Simulation summary

formula, symmetry, case, method, cell volume per atom [Å^3/atom], experiment
ZrHfGeN, R3m, +3% uniaxial strain along [0001], DFT (PBEsol), 15, -
WPtS4, P-6m2, at 1.5 GPa, rev-vdW-DF2, 18, -
MgTiCo6C2, P4/mmm, +2% uniaxial strain along [100], DFT (r2SCAN), 10, -
CuZn2GaS4, I-42m, -, DFT-LDA, 18, "volume 19.03 Å³/atom (299 K, diffraction)"